* Pb3Cl4Br2 (space group P-3m1): CAM-B3LYP theoretical direct gap Eg,dir 6.803 eV
* silicon disulfide (SiS2) (space group I4/mcm): r²SCAN+D3(BJ) theoretical direct gap Eg,dir 3.127 eV
* C4HN5 (space group P21/c), +1.6% biaxial strain parallel to (010): DD-r²SCANH theoretical direct gap Eg,dir 7.003 eV
* Al8As7Sb (space group I-42m): GW (G0W0@r²SCAN) theoretical direct gap Eg,dir 2.090 eV
* CaSe2O5 (space group C2/c): vdW-DF theoretical direct gap Eg,dir 3.386 eV
* Rb3Nb2S11 (space group C2/c), lattice fixed to that of K3Nb2S11: DSH theoretical direct gap Eg,dir 3.055 eV
* B5N3PAs (space group Imm2): HSE06 theoretical direct gap Eg,dir 1.306 eV
* PbBeZnSe3 (space group P3m1): B3LYP theoretical direct gap Eg,dir 1.964 eV
* ScGeBiTe4, atomically thin sheet, biaxial strain ε∥ = +1.5%: LDA theoretical direct gap Eg,dir 0.824 eV
* Au2AlGaO4 (space group R-3m): HSE06 theoretical direct gap Eg,dir 2.624 eV, modulus of rigidity (Hill average) 70.04 GPa, Young's modulus E in the Hill approximation 186.6 GPa, second-order elastic constant C11 289.8 GPa, second-order elastic constant C12 102.5 GPa, second-order elastic constant C13 106.4 GPa
* dipotassium ditelluride (KTe) (space group Pbam): MS0 theoretical direct gap Eg,dir 1.313 eV
* C13H11Br2N2Sb (space group Cm): GW (G0W0@r²SCAN) theoretical direct gap Eg,dir 4.300 eV
* ferroelectric LiTaO3 (space group R3c), +3.38% shear strain between [0001] and [11-20]: PBEsol0 theoretical direct gap Eg,dir 5.994 eV; vs experimental value: unstrained LiTaO3 (R3c): smallest direct gap = 4.9 eV (298 K)
* AsS2 (space group C2/m), lattice fixed to that of SbS2: PBE0 theoretical direct gap Eg,dir 2.537 eV
* ZrGeSiN4 (space group Imma), +1% biaxial strain in the (001) plane, other dimensions held: HSE06 theoretical direct gap Eg,dir 1.625 eV
* carbon dioxide (CO2) (space group Pnma), 2 GPa: r²SCAN-L theoretical direct gap Eg,dir 7.068 eV
* C18Br6 (space group Fdd2), 1.5 GPa: evGW@r²SCAN theoretical direct gap Eg,dir 2.815 eV
* C3H3BrN2S3 (space group P21/m), -1% biaxial strain parallel to (001): HSE06+D3(BJ) theoretical direct gap Eg,dir 2.317 eV
* MgAsP (space group Pna21): HSE06 theoretical direct gap Eg,dir 2.213 eV
* CdZn5S6 (space group R3), +3% strain applied along the [11-20] axis: HSE06 theoretical direct gap Eg,dir 2.978 eV, strain energy 4.611 meV/atom, uniaxial stress (tension positive) 2.528 GPa
* LiNbFeSn (space group F-43m), -0.5% biaxial strain parallel to (001): HSE06 theoretical direct gap Eg,dir 1.791 eV, strain energy 0.784 meV/atom, half-trace of the in-plane stress tensor (compression negative) -1.563 GPa
* MgZnSeTe (space group R3m): GW (G0W0@r²SCAN) theoretical direct gap Eg,dir 1.955 eV
* C7H4BrNO (space group P21), 2 GPa: evGW0@r²SCAN theoretical direct gap Eg,dir 5.139 eV
* N (space group C2/m), at 1 GPa: PBEsol+D3(BJ) theoretical direct gap Eg,dir 7.262 eV; vs experimental value: N2 (Pa-3): optical gap = 8.5 eV (film, 6 K, VUV absorption)